Calculated properties

zinc selenide (ZnSe) (R3m); GGA-PBEsol; theoretical direct gap Eg,dir 1.252 eV; vs lab value: ZnSe (F-43m): band gap = 2.58 eV (298 K, direct)
intermetallic KAg₂ (Imma), lattice parameters set to KIn₂ values; GGA-PBEsol; average DOS within approximately ±0.2 eV of the Fermi level 0.342 states/eV per atom
palladium silicide (Pd₃Si₂) (R3̄m), biaxially strained by -2.4% in the (0001) plane; r²SCAN; average DOS within approximately ±0.2 eV of the Fermi level 0.424 states/eV per atom; mean in-plane stress (negative in compression) -6.604 GPa
intermetallic FeCo₄Pd (P2/m); r²SCAN; net magnetic moment μ 1.80 μ_B/atom
cadmium lead fluoride (CdPbF₆) (R3̄); r²SCAN; average volume per atom 15.6 Å³ per atom
NiCu2 (P-3m1), +2.25% uniaxial strain along [11-20]; CHGNet 0.3.0 (machine-learned potential) (remark: without LO-TO splitting); highest Γ-point phonon frequency 204 cm⁻¹
aluminum niobium oxide (AlNbO₄) (Cmmm), biaxially strained by -1% in the (100) plane; HSE; theoretical direct gap Eg,dir 2.995 eV; total energy per atom referenced to zero strain 4.380 meV/atom; mean in-plane stress (negative in compression) -6.639 GPa
NbSiAs (P4/nmm), biaxially strained by -3% in the (110) plane; LDA; average DOS within approximately ±0.2 eV of the Fermi level 0.183 states/eV per atom; total energy per atom referenced to zero strain 41.76 meV/atom; mean in-plane stress (negative in compression) -14.99 GPa
iron aluminum gallium silicide (Fe₆AlGaSi₄) (I4/mmm); TPSS; average DOS within approximately ±0.4 eV of the Fermi level 0.616 states/eV per atom
francium potassium bromide (FrKBr₂) (R3̄m); PET-MAD-S 1.6+D3(BJ) (machine-learned potential); average volume per atom 42.5 Å³ per atom
Si₃Ge₂C (Imm2); revTPSS (remark: doubtful: it includes the strain energy of another functional's geometry); excess enthalpy over a mechanical mixture of Imm2 Si₅C and Imm2 Ge₅C -34.58 meV/atom
intermetallic Sr₃CaGa₂ (P4/mmm); GGA-PBEsol; formation energy from the elements -0.25 eV per atom
MgCd2S3 (P3m1), +1.2% biaxial strain in the (0001) plane; WC; electron effective mass m* 0.16 m0
intermetallic PdCu₄ (I4/m); LDA; average volume per atom 11.5 Å³ per atom; vs lab value: PdCu4 (P42/m): volume = 12.44 Å³/atom (diffraction)
In₃GaSe₃S (R3m), under 1 GPa pressure; HSE06+D3(BJ) (remark: without LO-TO splitting); highest Γ-point phonon frequency 292 cm⁻¹
Mg3Hf2ZrNi6 (Immm); r2SCAN+rVV10; average DOS within approximately ±0.4 eV of the Fermi level 0.670 states/eV per atom; excess enthalpy over a mechanical mixture of Fm3̄m MgZrNi₂ and Fm3̄m MgHfNi₂ 0.588 meV/atom
Sr2Ca2Cd2P2BiSb (Cm); HSE; average volume per atom 29.0 Å³ per atom
Sn₂Y₂Cu₂As₃P (Cm); MS-PBEl (remark: doubtful: it includes the strain energy of another functional's geometry); formation energy from the elements -0.61 eV per atom
cesium nitride (CsN₃) (R3̄m); SCAN+rVV10 (remark: doubtful); hole effective mass (harmonic mean over directions) 2.222 m0
In₂Ga₂Sb₃As (P3m1), biaxially strained by -1.5% in the (0001) plane; HSE; average DOS within approximately ±0.2 eV of the Fermi level 0.034 states/eV per atom; total energy per atom referenced to zero strain 4.725 meV/atom; mean in-plane stress (negative in compression) -1.699 GPa
Cs3KAu2P2 (Pm); r²SCAN; mean bond length between the Au site and its 2 nearest neighbours 2.400 angstrom
Zr₂V₂CN₃ (Pm); GGA-PBEsol; bulk elastic modulus 267 GPa
TaW2Cr (Imm2); MACE-MPA-0 (machine-learned potential); bulk elastic modulus 296 GPa
intermetallic TiHf₂V (F4̄3m); AM05; average DOS within approximately ±0.2 eV of the Fermi level 1.806 states/eV per atom; average Fermi velocity 2.953 10⁵ m/s; spin polarisation in the vicinity of the Fermi level -11.63 %; highest spin magnetic moment among all atomic sites 1.021 μ_B
sodium silver gold fluoride (Na₂AgAuF₈) (Fmmm); PET-MAD-S 1.6 (machine-learned potential); VRH shear modulus G 21.45 GPa; VRH Young's modulus 54.81 GPa; max. Γ phonon freq. (computed cell) 567.1 cm⁻¹; Poisson's ratio (Voigt–Reuss–Hill average) 0.278; polycrystalline longitudinal sound velocity 3.675 km/s; transverse sound velocity vt of the polycrystalline aggregate 2.039 km/s
sodium oxide (NaO₃) (P2₁), [001] axis strained uniaxially by -0.5%; r2SCAN+rVV10; average volume per atom 12.6 Å³ per atom; vs lab value: unstrained NaO3 (Imm2): volume = 13.33 Å³/atom (diffraction)
intermetallic Au₃Sn (Pmmn); HSE; lowest ω_opt(Γ) (< 0 if imaginary) 23.72 cm⁻¹
zirconium tin telluride (ZrSn₃Te₈) (P2/m); HSE; average DOS within approximately ±0.4 eV of the Fermi level 0.563 states/eV per atom
gallium antimonide (GaSb) (R3̄m), [0001] axis strained uniaxially by +1%; BEEF-vdW; average DOS within approximately ±0.2 eV of the Fermi level 0.054 states/eV per atom; total energy per atom referenced to zero strain 0.722 meV/atom; uniaxial stress (+ tensile, − compressive) 0.780 GPa
Al₄CO₄ (I4̄); LDA; electron effective mass m* 0.36 m0
Pd3Nb2O8 (P-1), on the lattice of Cu3Nb2O8; r²SCAN (remark: doubtful: two programs disagree under PBEsol); average DOS within approximately ±0.4 eV of the Fermi level 0.229 states/eV per atom
CuPbAsO₄ (P1̄), biaxially strained by +1.5% in the (001) plane; AM05; theoretical energy gap 1.94 eV